| Formula | Symmetry | experiment | Theory | Remark | Result |
|---|---|---|---|---|---|
| tetragonal Li₂CaCeF₈ | I4̄ | - | r2SCAN shifted to the HSE06 gap | - | RI (long-wavelength limit) 1.56; electronic part of the relative permittivity (ε_el) 2.45; refractive index at 589 nm 1.59; long-wavelength refractive-index anisotropy 0.032; optical birefringence at 589 nm 0.037; V-number 32 |
| orthorhombic La₂PdCuGe₄ | Amm2 | - | r2SCAN | - | imaginary dielectric function ε_2 (interband only) at 0.5 eV 76; imaginary dielectric function ε_2 (interband only) at 0.75 eV 49; imaginary dielectric function ε_2 (interband only) at 1 eV 42; imaginary dielectric function ε_2 (interband only) at 1.25 eV 28; imaginary dielectric function ε_2 (interband only) at 1.5 eV 21; imaginary dielectric function ε_2 (interband only) at 2 eV 18 |
| monoclinic Ba₃Mg₇Ga₄ | C2/m | - | r2SCAN | - | CIELAB lightness 79; CIELAB a* 2; CIELAB b* -1; CIE 1976 a,b chroma 3 |
| trigonal La₃Al₂MoO₉ | P3̄m1 | - | r2SCAN+U | - | magnitude of the Mo quadrupole coupling constant 1.41 MHz; position of the highest-frequency peak in the molybdenum NQR spectrum 0.422 MHz |
| tetragonal Hf₂TiPt | P4/mmm | - | r2SCAN | - | average Hf Bader charge 0.81 e; average Ti Bader charge 0.44 e; average Pt Bader charge -2.05 e |
| trigonal BaSrNi₂P₂ | P3̄m1 | - | r2SCAN | - | optical dielectric constant (real part, 633 nm) -1.0; imaginary part of the dielectric function at 633 nm 9.3 |
| hexagonal Mg₃IrIn₃Ge₂ | P6̄2m | - | r2SCAN | - | optical dielectric constant (real part, 633 nm) 7.2; imaginary part of the dielectric function at 633 nm 29 |
| monoclinic Ac₂HgPuO₈ | P2/m | - | r2SCAN | - | atomic volume 16.4 Å^3/atom |
| monoclinic C₁₀H₁₄N₈NiO₂ | C2/m | - | r2SCAN+rVV10 | - | formation energy -0.13 eV per atom |
| monoclinic Au₃Sn₂Sb | C2/c | - | r2SCAN | - | reflectivity for light of wavelength 450 nm 53 %; reflectivity for light of wavelength 550 nm 61 %; reflectivity for light of wavelength 633 nm 65 %; reflectivity for light of wavelength 650 nm 66 % |
| monoclinic Cs₂KNpO₄ | P2/m | - | r2SCAN | - | electron DOS mass m_de 2.0 m_0; N_c at 300 K 6.9e+19 cm^-3; energy of the next same-spin conduction band above the lowest conduction band 0.12 eV; opposite-spin CB edge relative to the overall CB minimum 0.01 eV; hole mass 12 m_0; hole DOS mass m_dh 8.4 m_0 |
| tetragonal ordered Y₃In₀.₅Al₀.₅ | P4/mmm | - | r2SCAN | metallic, and in good metals electrons carry most of the heat | B/G 1.55; compressional wave velocity 4.29 km/s; transverse sound velocity 2.53 km/s; average elastic wave velocity v_m 2.80 km/s; Debye characteristic temperature 274 K; minimum lattice contribution to the thermal conductivity 0.56 W/(m K) |
| cubic ScHfCo₄ | F4̄3m | - | r2SCAN | - | DOS at E_F 0.92 per eV per atom |
| triclinic BaNiScS₃ | P1̄ | - | r2SCAN | - | energy above the hull (EAH) 31 meV atom⁻¹; cohesive energy E_c 5.09 eV per atom; ρ 4.22 g/cm³ |
| β-lithium phosphate | - | Li3PO4 (Pnma): optical gap 8.16 eV (single crystal, 293 K, optical absorption edge at K = 100 cm-1) | r2SCAN with spin–orbit coupling | - | electronic band gap at the r2SCAN+SOC level 6.83 eV |
| monoclinic C₁₈H₁₆ | P2₁/c | - | r2SCAN+rVV10 | - | effective mass of electrons along the crystallographic b axis 1.4 m_0; m_n* at 4° to the bc-plane normal 1.6 m_0; electron mass 4° off the c-axis 12 m_0 |